DFT results

formula, space group, case, functional, mean atomic volume [Å^3/atom], experiment
Cd₅Hg₃S₈, P3m1, P3m1 atomic arrangement with 12% mixed pairs, r²SCAN, 25.7, -
lead barysilite (Pb₃Si₂O₇), -, -, PBEsol, 15.9, volume = 15.90 Å³/atom (diffraction)
Ba₂Au₄InSi₃, P4̄m2, -, HISS, 22.2, -
BaSrScNbO₆, R3, -, HSE06, 13.5, -
Ir₇Ge, Fm3̄m, -, PBEsol, 14.1, -
Cu₃IrCd₈, Pm3̄m, -, optB86b-vdW, 20.6, -
Au₄Ag₂In₃, C2/m, -, HSE06, 19.6, -
Eu₂Zn₇Al, P4̄m2, -, HSE06, 20.5, -
In₅Al₃P₄Sb₄, R3m, biaxially strained by -0.8% in the (0001) plane, HSE06, 27.7, -
Mg2Hg2SeTe3, R3m, -, MACE-MPA-0 (machine-learned potential), 34.3, -
Ba3SrCu4O8, Cm, +1% biaxial strain in the (010) plane, optPBE-vdW, 16.7, -
La₄Ge₂SSe, Cmmm, at a pressure of 1 GPa, r²SCAN, 28.5, -
Cd₄Te₃Se, P4̄3m, -, PBEsol, 32.3, -
Sc₄TiTe₃, Pm3̄m, -, MACE-MPA-0 (machine-learned potential), 24.9, -
Pd₈Ag, I4/mmm, biaxially strained by +1.2% in the (001) plane, EAM (force field), 15.0, -
SrZn₄Sn, F4̄3m, -, AM05, 19.6, -